crystal & symmetry & system & theory & remark & result & experiment \\
\hline
Pd$_{2}$CuIn(11$\bar{2}$0) & P3m1, No. 156 & 7.3-Å-thick slab & HSE06 hybrid DFT & - & calculated E$_{g}$ 0.00 eV & - \\
silver aluminium sulfide(0 1 0) & Pna2$_{1}$, No. 33 & 7.9-Å-thick slab & DFT-LDA & - & IP 6.27 eV & - \\
KCl$_{2}$ & C2/m, No. 12 & - & PBEsol+D3(BJ) & doubtful: it includes the strain energy of another functional's geometry & E$_{f}$ -1.46 eV per atom & - \\
scheelite scandium vanadate(1 0 1) & - & 4.4-Å-thick slab & HSE06 hybrid DFT & - & calculated E$_{g}$ 4.90 eV & bulk ScVO4 (I41/amd): optical gap = 3.49 eV (77 K, lowest band of the luminescence excitation spectrum) \\
magnesium tungstate & I4$_{1}$/a, No. 88 & - & WC & - & calculated E$_{g}$ 2.86 eV & MgWO4 (P2/c): optical gap = 4.17 eV (at an unstated temperature, by ultraviolet–visible spectroscopy, on a sample made by solid-state reaction) \\
Y$_{2}$Ir$_{3}$Ga & R$\bar{3}$m, No. 166 & - & r2SCAN meta-GGA & - & DOS near E$_{F}$ (about ±0.4 eV) 0.592 states/eV per atom & - \\
Sc$_{8}$FeCu$_{2}$ & C2/m, No. 12 & neutral Fe on the Cu site, 33-site supercell, all Δμ = 0 relative to the elemental phases & HSE06 hybrid DFT & doubtful: it includes the strain energy of another functional's geometry & E$_{form}$ 2.28 eV & - \\
Ag$_{2}$Cu$_{3}$F$_{8}$(1 1 0) & C2/m, No. 12 & 15.3-Å-thick slab & HSE12s & - & highest spin moment of any atom 0.881 μB & - \\
Pt$_{7}$Sn$_{3}$(1 0 0) & C2/m, No. 12 & 15.2-Å-thick slab & rMS-RPBEl & doubtful: it includes the strain energy of another functional's geometry & specific surface energy 0.89 J/m² & - \\
CoSi & P21/c & (001) surface, 9.0 Å film & GGA-PBEsol & - & specific surface energy 2.12 J/m² & - \\
copper(I) nitrate & R$\bar{3}$c, No. 167 & P atom occupying a N lattice site, 1 of 8 replaced & N12 & - & ΔE$_{sub}$ -5.21 eV & - \\
La2AuCu2 & P4/mbm & neutral Cu vacancy, 30-atom cell & GGA-PBEsol & - & DOS near E$_{F}$ (about ±0.4 eV) 0.815 states/eV per atom & - \\
CdZn$_{2}$S$_{2}$Se(10$\bar{1}$0) & P6$_{3}$mc, No. 186 & 3.4-Å-thick slab & r2SCAN meta-GGA & - & CBM depth below vacuum 3.25 eV & - \\
CuHfNS & R$\bar{3}$m, No. 166 & O atom occupying a S lattice site, 1 of 8 replaced & DFT-LDA & doubtful: it includes the strain energy of another functional's geometry & ΔE$_{sub}$ -1.18 eV & - \\
YCo5 & P6/mmm & Ni substituting for Co (6-fold site), 3.33% Ni & GGA-PBEsol & - & lattice parameter along the a axis 4.828 angstrom; cell length c 3.893 angstrom; average bond length at the dopant site (6 nearest neighbors) 2.398 angstrom; per-atom volume change ΔV/V$_{0}$ -0.007 % & - \\
La$_{2}$O(1 1 0) & P4/mmm, No. 123 & 7.7-Å-thick slab & r2SCAN meta-GGA & - & mean NN distance 2.531 angstrom; distance between the top and bottom atomic planes of the slab 5.375 angstrom; minimum nearest-neighbour distance 2.448 angstrom & - \\
CoCu2Al4 & R-3m & (11-20) surface, 6.9 Å film & GGA-PBEsol & - & specific surface energy 1.52 J/m² & - \\
Ba$_{2}$SrB$_{2}$O$_{6}$ & R$\bar{3}$m, No. 166 & - & DFT-LDA & - & calculated largest energy gap near the Fermi level 3.392 eV; calculated electronic gap between occupied and empty levels 3.392 eV & - \\
TeAsI & P2$_{1}$/m, No. 11 & ultrathin sheet, 4 layers thick & rMS-RPBEl & - & calculated smallest valence-to-conduction band gap at the same k-point 1.060 eV & - \\
Ta$_{5}$VMo$_{4}$(1 1 0) & P4/mmm, No. 123 & 9.0-Å-thick slab & SevenNet-0 (machine-learned potential) & - & specific surface energy 2.60 J/m² & - \\
Ga$_{2}$AlP$_{3}$ & Cm, No. 8 & neutral P vacancy (site 3 of 6), 36-site supercell & HSE12s & doubtful: a missing or small moment may come from starting with too little spin, or none & calculated largest energy gap near the Fermi level 1.513 eV; calculated electronic gap between occupied and empty levels 0.000 eV; total spin moment m$_{s}$ of the cell 0.000 μB; highest spin moment of any atom 0.000 μB & - \\
HfTaV$_{2}$S$_{8}$ & P2/m, No. 10 & - & r2SCAN+D3(BJ) & - & atomic volume 19.4 A^3/atom & - \\
Cu3In & P63/mmc & Mg substituting for In, 1 in 6 & r2SCAN meta-GGA & - & DOS near E$_{F}$ (about ±0.4 eV) 0.305 states/eV per atom & - \\
Ti$_{2}$N$_{2}$O(0 1 0) & Cmc2$_{1}$, No. 36 & 9.0-Å-thick slab & r2SCAN meta-GGA & - & calculated smallest valence-to-conduction band gap at the same k-point 2.524 eV & - \\
Zr$_{4}$N$_{3}$ & C2/m, No. 12 & neutral interstitial H atom, Zr-rich limit, 42-atom supercell & GGA-PBEsol & - & E$_{form}$ -0.72 eV & - \\
ordered Cd$_{0.8}$Hg$_{0.2}$S$_{0.4}$Se$_{0.6}$ & R3m, No. 160 & - & Stillinger-Weber (force field) & - & lowest zone-center optical phonon frequency (negative if imaginary) 38.05 cm^-1 & - \\
AsP & R-3m & sheet, 2 layers & rVV10 & - & calculated smallest valence-to-conduction band gap at the same k-point 1.612 eV & bulk AsP (alloy, Cmce): band gap = 0.23 eV (FTIR absorption) \\
Y8Si3PTe4 & R-3m & - & mBEEF & - & DOS near E$_{F}$ (about ±0.4 eV) 0.194 states/eV per atom & - \\
CaAlAsO(11$\bar{2}$0) & P6$_{3}$mc, No. 186 & 3.9-Å-thick slab & GGA-PBEsol & - & IP 4.85 eV & - \\
PdCo$_{2}$AuIn$_{6}$ & Pm, No. 6 & - & SCAN & - & DOS near E$_{F}$ (about ±0.4 eV) 0.528 states/eV per atom & - \\
Ti$_{2}$As & P31m, No. 157 & Ta atom occupying a Ti lattice site (11-fold site), 1 of 18 replaced & HSE06 hybrid DFT & - & DOS near E$_{F}$ (about ±0.4 eV) 0.620 states/eV per atom & - \\
Mo2GeSi3 & P4mm & - & mBEEF & doubtful: it includes the strain energy of another functional's geometry & E$_{f}$ -0.34 eV per atom & - \\